Computed values

orthorhombic Nb4MnRu (Pmma) by MACE-MPA-0 (machine-learned potential) -> mean atomic volume 16.2 Å^3/atom
monoclinic SrCaPtCuAl4 (C2), Amm2 order by PET-OMAD-S (machine-learned potential) -> mean atomic volume 20.3 Å^3/atom
tetragonal Nb8V (I4/mmm) by DFT (PBEsol) -> mean atomic volume 17.0 Å^3/atom
rhombohedral elemental selenium (Se) (R-3m), at 8 GPa by rVV10 -> mean atomic volume 22.2 Å^3/atom; vs experimental value: Se (P21/c) at ambient pressure: volume = 29.25 Å³/atom (150 K, diffraction)
orthorhombic Mn5Ru (Amm2) by DFT (PBEsol) -> mean atomic volume 10.9 Å^3/atom
Y2NiZn (P21/m) by r2SCAN meta-GGA -> mean atomic volume 21.6 Å^3/atom
monoclinic Cu2SnZnO4 (P2/m), at 16 GPa by r2SCAN meta-GGA -> mean atomic volume 11.3 Å^3/atom
monoclinic Pb2Sn3O8 (C2/m) by DFT (PBEsol) -> mean atomic volume 15.5 Å^3/atom
orthorhombic Ba2Bi2O5 (Ima2), -3% biaxial strain in the (001) plane by DFT (PBEsol) -> mean atomic volume 18.6 Å^3/atom
HfTiGe2O8 (C2/m) by MACE-MPA-0 (machine-learned potential) -> mean atomic volume 10.7 Å^3/atom
monoclinic HfTaSeTe3 (Pm), -2% biaxial strain in the (001) plane by rVV10 -> mean atomic volume 27.5 Å^3/atom
tetragonal indium(III) nitride (InN) (P42/mnm) by MACE-MPA-0 (machine-learned potential) -> mean atomic volume 16.9 Å^3/atom; vs experimental value: InN (P63mc): volume = 15.39 Å³/atom (diffraction)
triclinic Sn2BiSbTe5 (P1) by PET-OMat-S (machine-learned potential) -> mean atomic volume 35.7 Å^3/atom
tetragonal Li2MnCl4 (I-4) by PET-OMat-S (machine-learned potential) -> mean atomic volume 24.8 Å^3/atom
orthorhombic VRe (Imma) by PET-OMat-S (machine-learned potential) -> mean atomic volume 14.1 Å^3/atom
chalcopyrite copper aluminium diselenide by DFT (PBEsol) -> mean atomic volume 21.3 Å^3/atom; vs experimental value: volume = 21.54 Å³/atom (diffraction)
monoclinic Ti4N3SO (Cm), +1.6% biaxial strain in the (001) plane by DFT (PBEsol) -> mean atomic volume 11.7 Å^3/atom
trigonal Hf2SnS4Se2 (P3m1), at 2 GPa by HSE06+D3 -> mean atomic volume 22.4 Å^3/atom
orthorhombic FeSnPb (Ima2), spins ferromagnetic by HISS -> mean atomic volume 22.1 Å^3/atom
hexagonal AlCu7 (P-6m2) by r2SCAN meta-GGA -> mean atomic volume 11.8 Å^3/atom
Sr2Nb2O7 (Cmc21) by PET-OMat-S (machine-learned potential) -> mean atomic volume 14.5 Å^3/atom; vs experimental value: volume = 13.58 Å³/atom (diffraction)
orthorhombic CoTaMo4 (Cmmm) by DFT (PBEsol) -> mean atomic volume 15.0 Å^3/atom
tetragonal TaNi6Ga (P4/mmm) by MACE-MPA-0 (machine-learned potential) -> mean atomic volume 11.9 Å^3/atom
C51H33Cl3O4S4 (P1) by rVV10 -> mean atomic volume 10.7 Å^3/atom; vs experimental value: volume = 11.00 Å³/atom (150 K, diffraction)